Calculated properties

formula, symmetry, system, lab value, functional, remark, result
Zr4Co, Ibam, "(010) surface, 12.6 Å film", -, DFT (r2SCAN), -, work function 3.4 eV
HfMn2P2, I4/mmm, "(100) surface, 7.6 Å film", -, PBEsol+DMFT, -, largest lasting moment of a d shell in the paramagnet 2.710 μB; largest instantaneous moment of a d shell 3.071 μB
orthorhombic BaCo₂S₃, No. 63, "Cl_S defect (4-fold site), on 1 of 12 sublattice sites", -, DFT (r2SCAN), doubtful, density of states within about 0.4 eV of the Fermi level 0.390 states/eV per atom; spin polarisation near the Fermi level 15.91 %; net spin moment of the cell 13.04 μB
hexagonal Ba₅Ag₃, No. 193, "Ca_Ba defect (14-fold site), on 1 of 20 sublattice sites", -, AM05, doubtful: it includes the strain energy of another functional's geometry, substitution energy 0.0 eV
orthorhombic Ca₂SnS₄, No. 55, "Vac_S⁰ defect (next to 4 Ca and 1 Sn), 28-site supercell", undoped Ca2SnS4 (orthorhombic): band gap = 2.32 eV, DD-PBE0, -, calculated widest gap near the Fermi level 1.141 eV; calculated gap between filled and empty levels 1.141 eV
hexagonal MgCdZnSe₃, No. 186, "(101̄0) face, 3.6 Å slab", -, hybrid DFT (HSE06), -, calculated band gap 3.1 eV
niobium metal, -, "Pt_Nb defect, on 1 of 32 sublattice sites", -, hybrid DFT (HSE06), -, substitution energy -2.0 eV
orthorhombic cesium lead trichloride, No. 62, -, CsPbCl3 (Pm-3m): volume = 35.22 Å³/atom (diffraction), DFT (PBEsol), -, volume 32 Å³/atom
monoclinic Mg₃In₂SnO₈, No. 8, "Mg_In⁰ defect (site 1 of 2), 28-atom host supercell, chemical potentials taken from the elemental phases", -, DFT (PBEsol), -, formation energy 0.0 eV
rhombohedral MgSc₄PdCu₂, No. 166, "(112̄0) face, 4.7 Å slab", -, hybrid DFT (HSE06), doubtful: it includes the strain energy of another functional's geometry, surface energy 1.2 J/m2
FeBi2F8, C2/m, "(010) surface, 3.7 Å film", -, DFT (PBEsol), -, ionization energy 4.1 eV
rhombohedral TiMo₄, No. 166, "(0001) face, 9.1 Å slab", -, DFT (PBEsol), -, surface energy 3.1 J/m2